Computed values

MgLu2HfO6 [R3]
functional: PBEsol
formation enthalpy: -3.38 eV atom⁻¹

BaMg2PtAu [I4mm]
functional: MACE-MPA-0 (machine-learned potential)
G_VRH: 20.77 GPa
Hill-averaged Young's modulus: 54.30 GPa
elastic stiffness constant C11: 70.78 GPa
elastic stiffness constant C12: 33.79 GPa
elastic stiffness constant C13: 37.62 GPa
elastic stiffness constant C33: 63.52 GPa

Hf3Te2 [I4/mmm]
functional: HSE06+D3(BJ)
average DOS within approximately ±0.2 eV of the Fermi level: 0.319 states/eV per atom

CaBiSbTiO6 [R3]
functional: r²SCAN
remark: doubtful: two programs disagree under PBEsol
direction-averaged hole mass m_h (harmonic mean): 4.842 m_e

anticotunnite Li2S
functional: HSE06
formation enthalpy: -1.40 eV atom⁻¹
experiment: Li2S (Fm-3m): formation enthalpy = -446.6 kJ/mol, or -1.543 eV/atom (298 K)

TlNbO4 [P2/c]
functional: PBEsol
bulk elastic modulus: 143 GPa

wurtzite BP
functional: PBEsol
softest optical mode frequency at q = 0 (negative if unstable): 209.7 cm⁻¹
direction-averaged optical dielectric constant: 9.259
zero-frequency electronic refractive index (directional average): 3.043
birefringence (n_e − n_o): 0.084
experiment: BP (F-43m): electronic permittivity = 7.8 (300 K), refractive index = 2.98 (single crystal, Brewster angle at 778 nm)

Ca4N2ClI [P-6m2]
functional: PBEsol
softest optical mode frequency at q = 0 (negative if unstable): 62.90 cm⁻¹